First-principles data

DFT (r2SCAN) predicts that CaGaPO [P3m1] has a mass per unit volume of 3.644 g/cm^3, an average nearest-neighbor distance ⟨d_NN⟩ of 2.110 Å, a lattice parameter a of 3.776 Å, a c-axis length of 5.785 Å and an average nearest-neighbor distance at the 3-coordinate Ca site of 2.323 Å.

DFT (r2SCAN) gives ZnWN2 [P6_3/mmc] (-2.25% isotropic strain within the (10-10) plane) a V/N of 9.6 A^3/atom.

PBEsol0+SOC predicts that Cd5S2Se3 [R3m] has a computed electronic band gap of 1.99 eV.

DFT (r2SCAN) gives hexagonal diamond Si [P63/mmc] an arithmetic mean of the Voigt and Reuss shear moduli of 68.49 GPa, a VRH Young's modulus of 166.5 GPa, a C11 of 200.4 GPa, a C12 of 53.15 GPa, a C13 of 35.42 GPa and a C33 of 228.6 GPa. Experimentally, Si (Fd-3m) has a shear modulus of 63.7 GPa (300 K). Experimentally, Si (phase not stated) has a Young's modulus of 160 GPa (polycrystal, microscale structure).

DFT (r2SCAN) predicts that HfZrCN [I4_1md] has a lattice parameter a of 4.610 Å, a c-axis length of 9.265 Å, a mass per unit volume of 9.974 g/cm^3 and an average nearest-neighbor distance ⟨d_NN⟩ of 2.287 Å.

DFT (PBEsol) predicts that CaCuF6 [R-3] (+1.6% isotropic strain within the (0001) plane) (remark: without LO-TO splitting) has a highest phonon wavenumber at q = 0 (without LO–TO splitting) of 550 cm^-1.

DFT (r2SCAN) gives Cs2SrMnBr6 [Fm-3m] (remark: without LO-TO splitting) a highest phonon wavenumber at q = 0 (without LO–TO splitting) of 175 cm^-1.

DFT (r2SCAN) predicts that Ti2Pd2GeSi [R3m] (+1.2% isotropic strain within the (0001) plane) has a frequency of the lowest Γ-point optical mode (negative values denote imaginary frequencies) of 62.91 cm^-1.

PET-OMAD-S+D3(BJ) (machine-learned potential) predicts that BeCd3SeTe3 [P3m1] has an arithmetic mean of the Voigt and Reuss shear moduli of 15.84 GPa, a VRH Young's modulus of 42.98 GPa, a C11 of 66.88 GPa, a C12 of 38.93 GPa, a C13 of 35.24 GPa and a C33 of 101.6 GPa.

DFT (r2SCAN) gives HfZr2PbO8 [I-42m] an ε(0) of 72.9.

hybrid DFT (HSE06) gives LiVTe2 [P6_3/mmc] (-1% isotropic strain within the (0001) plane) a V/N of 20.8 A^3/atom.

DFT (r2SCAN) gives Cd2Mg5S7 [R3m] (remark: without LO-TO splitting) a highest phonon wavenumber at q = 0 (without LO–TO splitting) of 416 cm^-1.

DFT (r2SCAN) predicts that Cd3Zn4Se7 [R3] (remark: without LO-TO splitting) has a highest phonon wavenumber at q = 0 (without LO–TO splitting) of 212 cm^-1.

r2SCAN+SOC gives BaLu2As2 [I4/mmm] a ΔH_f of -1.15 eV per atom.

DFT (r2SCAN) gives SrGeCl6 [Fm-3m] a ΔH_f of -1.48 eV per atom.

r2SCAN+D3(BJ)-ATM gives ZnGa2SnO6 [P-3m1] a ΔH_f of -1.81 eV per atom.

DFT (r2SCAN) gives La2TaNbS8 [C2] (remark: doubtful) a hole effective mass m_h* harmonically averaged over directions of 0.511 m_0.

HSE12 gives Sc3AlC [P6_3/mmc] a near-Fermi-level density of states (DOS, window half-width ≈ 0.2 eV) of 0.109 states/eV per atom.

MACE-MPA-0 (machine-learned potential) gives BaCaSr4In2O2 [I4/mmm] (remark: without LO-TO splitting) a highest phonon wavenumber at q = 0 (without LO–TO splitting) of 253 cm^-1.

PET-OMAD-S (machine-learned potential) predicts that Sc2InAl2N5 [I4mm] has an arithmetic mean of the Voigt and Reuss shear moduli of 139.9 GPa, a VRH Young's modulus of 341.3 GPa, a C11 of 432.3 GPa, a C12 of 56.67 GPa, a C13 of 129.5 GPa and a C33 of 332.2 GPa.

DFT (r2SCAN) gives LaTlSSe [R3m] a V/N of 30.9 A^3/atom.

DFT (r2SCAN) predicts that herzenbergite (SnS) (1.5 GPa) has a V/N of 24.3 A^3/atom. When SnS (Pnma) at ambient pressure is measured, the volume is 24.19 Å³/atom (diffraction).

hybrid DFT (HSE06) gives Ti3GaC [Pm-3m] a frequency of the lowest Γ-point optical mode (negative values denote imaginary frequencies) of 168.0 cm^-1.

DFT (r2SCAN) predicts that In5N2P2As [R3m] (+0.8% isotropic strain within the (0001) plane) has a frequency of the lowest Γ-point optical mode (negative values denote imaginary frequencies) of 34.46 cm^-1.

N12 gives Hg4MgS5 [R-3m] a V/N of 20.1 A^3/atom.

TASK gives HgCu2SiS2Se2 [Fmm2] a computed smallest direct gap of 0.838 eV.

optB88-vdW predicts that Rb3Bi3Te2SSe3 [Cm] (with the lattice vectors of K3Bi3Te2SSe3) has a computed smallest direct gap of 1.167 eV.

DFT (r2SCAN) predicts that CaMg2Bi2 [P-3m1] (-0.75% biaxial strain in the (0001) plane) has a V/N of 29.7 A^3/atom. In experiments on unstrained CaMg2Bi2 (P-3m1), the volume is 29.57 Å³/atom (173 K, diffraction).

DFT (PBEsol) gives MnSiO3 [R-3] a V/N of 9.4 A^3/atom. When MnSiO3 (P-1) is measured, the volume is 11.50 Å³/atom (diffraction).

DD-RSH-CAM predicts that PbHfO3 [R-3] has a computed electronic band gap of 4.73 eV. In the lab, PbHfO3 (perovskite, Pbam) shows a band gap of 3.4 eV (optical measurement).

hybrid DFT (HSE06) gives Au2Cu2InSn [I4mm] a frequency of the lowest Γ-point optical mode (negative values denote imaginary frequencies) of 54.72 cm^-1.

MS-B86bl gives Mo2N [Pmmn] a ΔH_f of -0.18 eV per atom. Experiment gives Mo2N (phase not stated) a formation enthalpy of -19.5 kcal/mol, or -0.282 eV/atom (298.15 K, combustion calorimetry).